According to HSE06 hybrid DFT, the yttrium scandium indium nitride YScInN3 [P3m1] (in the unit cell of YScGaN3) has a theoretical band gap Eg of 2.2 eV.
According to DFT (PBEsol), K3W2OBr10 [I4/mmm] has a theoretical band gap Eg of 0.0 eV.
According to PW91, YNbO4 [P-4m2] (remark: doubtful: it includes the strain energy of another functional's geometry) has a ΔHf of -3.0 eV/atom.
According to PET-MAD-S 1.6 (machine-learned potential), ordered AlP0.5As0.5 [R3m] (remark: without LO-TO splitting) has an ω_max(Γ) of 413 1/cm.
According to DFT-LDA, K2TaNbO6 [P4/mmm] has a Hill-averaged shear modulus GH of 129.4 GPa, a Hill Young's modulus EH of 322.5 GPa, an elastic constant C11 of 471.5 GPa, an elastic constant C12 of 81.73 GPa and an elastic constant C13 of 81.66 GPa.
At the DFT-LDA level, ordered W0.5Mo0.5 [R-3m] shows a ΔHf of 0.4 eV/atom.
According to optB88-vdW, FeCo6Pt7 [P4/mmm] (at 10 GPa) has a density of states within about 0.4 eV of the Fermi energy of 1.169 states/eV per atom, a spin polarisation near the Fermi level of -53.42 % and a largest atomic spin magnetic moment of 2.836 μ_B.
At the DFT (PBEsol) level, the manganese copper cadmium antimonide Mn2CuCdSb2 [R3m] shows a volumetric mass density of 7.106 g/cm3, an average distance from each atom to its closest neighbor of 2.629 Å, a cell length a of 4.023 Å, a unit-cell edge length c of 26.48 Å and a mean Cu-site bond distance (CN = 8) of 2.576 Å.
According to CHGNet 0.3.0+D3(BJ) (machine-learned potential), Ruddlesden-Popper SnBa2O4 (remark: without LO-TO splitting) has an ω_max(Γ) of 534 1/cm.
At the GFN1-xTB (tight binding) level, the indium gallium aluminum phosphide InGaAlP3 [Cm] (-0.5% strain applied along the [010] axis) shows an elastic strain energy of 0.174 meV/atom and a stress along the uniaxial loading direction (positive for tension) of -0.461 GPa.
At the rev-vdW-DF2 level, the cobalt germanide CoGe [R-3m] (biaxially strained by +1% in the (11-20) plane, cell otherwise fixed) shows a theoretical band gap Eg of 0.0 eV. Experimentally, unstrained CoGe (P213) has a band gap of 0 eV (metallic, no gap).
At the GFN1-xTB (tight binding) level, ordered Si0.5Ge0.5 [Pmma] shows a cell volume per atom of 23 Å³ per atom.
According to PET-MAD-S 1.6 (machine-learned potential), CuO [Fm-3m] (at 16 GPa) (remark: without LO-TO splitting) has an ω_max(Γ) of 438 1/cm. When CuO (monoclinic tenorite, C2/c) at ambient pressure is measured, the highest zone-centre phonon is 633.5 cm⁻¹ (powder, in situ Raman).
At the PW91 level, Pb3Ge2Sn [P3m1] (remark: doubtful: it includes the strain energy of another functional's geometry) shows a ΔHf of 0.2 eV/atom.
According to DFT (PBEsol), a 2D slab of nickel selenide NiSe (+1% equibiaxial in-plane strain) has a work function φ of 4.6 eV.
At the CHGNet 0.3.0 (machine-learned potential) level, intermetallic CoAuCu2Sn4 [P3m1] (external pressure of 4.5 GPa) shows a cell volume per atom of 19 Å³ per atom.